Computed values

Calculations on In2GaBi3 [P3m1, trigonal] with PET-OMAD-S (machine-learned potential) yield a minimum optical phonon frequency ω_min at the Γ point (imaginary modes negative) of 16.06 cm⁻¹.
Calculations on VRh3 [Pm-3m, cubic] with GGA-PBEsol yield an elastic stiffness coefficient c44 of 220.6 GPa, a ν (Hill average) of 0.245, a polycrystalline longitudinal sound velocity of 6.813 km s⁻¹, a polycrystalline shear wave velocity of 3.960 km s⁻¹ and a Debye temperature Θ_D from the average sound velocity of 553.0 K.
Calculations on cristobalite-like BPO4 (+1.6% biaxial strain in the (001) plane) with GGA-PBEsol yield a lattice strain Δd/d_0 of the (001) planes of -0.845 %.
Calculations on W3MoS4Se4 [Pmm2] (+2% biaxial strain in the (010) plane, other dimensions held) with HSE06@PBE yield a theoretical direct gap E_g,dir of 1.267 eV.
With TPSS, we obtain for wurtzite InSb [P63mc] an average volume per atom of 36.0 A^3/atom. In the lab, InSb (F-43m) shows a volume of 34.12 Å³/atom (diffraction).
Calculations on ScVGaAs [Pmn2_1, orthorhombic] (at 12 GPa) with AM05 yield a theoretical energy band gap of 0.00 eV.
Calculations on HfSi5N8 [I-4, tetragonal] with HSE06@PBE yield a theoretical energy band gap of 4.79 eV.
With PET-OMat-S (machine-learned potential), we obtain for ordered NiGe0.25Si0.75 [Pm, monoclinic] a bulk elastic modulus of 156 GPa.
Calculations on ordered AlAs0.5Sb0.5 [P-4m2, tetragonal] (P222 order) with WC (remark: doubtful: it includes the strain energy of another functional's geometry) yield a total-energy difference E − E(ordered P-4m2) of -0.001 meV atom⁻¹.
Calculations on Hf3Ni2Si3 [Cmcm, orthorhombic] with GGA-PBE yield an average volume per atom of 15.3 A^3/atom. As measured, it has a volume of 15.35 Å³/atom (diffraction).
Calculations on NaTaO3 [R-3, rhombohedral] with RPBE yield an average volume per atom of 13.8 A^3/atom. In the lab, NaTaO3 (Pnma) shows a volume of 11.74 Å³/atom (diffraction).
Calculations on AuZnAl [F-43m] with GGA-PBE yield an average volume per atom of 18.7 A^3/atom.
Calculations on CoAl [R-3m, rhombohedral] with GGA-PBE yield a magnetic moment of 0.34 μB/atom.
Calculations on zinc blende Si0.5Ge0.5 [F-43m, cubic] (+1.5% biaxial strain in the (001) plane, other dimensions held) with PET-MAD-S 1.6 (machine-learned potential) yield an elastic strain energy of 5.283 meV atom⁻¹ and an average of the two in-plane principal stresses (tension taken as positive) of 2.541 GPa.
With GGA-PBE, we obtain for rock salt AlN a theoretical energy band gap of 4.46 eV. When AlN (wurtzite, P63mc) is measured, the band gap is 6.28 eV (300 K).
With GGA-PBE, we obtain for rock salt ScN [Fm-3m, cubic] an average volume per atom of 11.4 A^3/atom. Experimentally, it has a volume of 10.94 Å³/atom (diffraction).